Benchmark for C6H6Cl2KNO3S (P21/c)

### Volume
| source | value | notes |
|---|---|---|
| r2SCAN+rVV10 | 12.28 Å³/atom | calculated |
| experiment | 13.06 Å³/atom | 293 K, diffraction |